First-principles data

GW (G0W0@r2SCAN) predicts that S2SeTe2Zn5 (Cm) has a computed band gap of 2.3 eV.

In the lab, unstrained Nb (Im-3m) shows a volume of 18.56 Å³/atom (diffraction). DFT-LDA predicts that Nb (Im-3m) (+1% biaxial strain in the (001) plane) has a volume of 18 Å³/atom.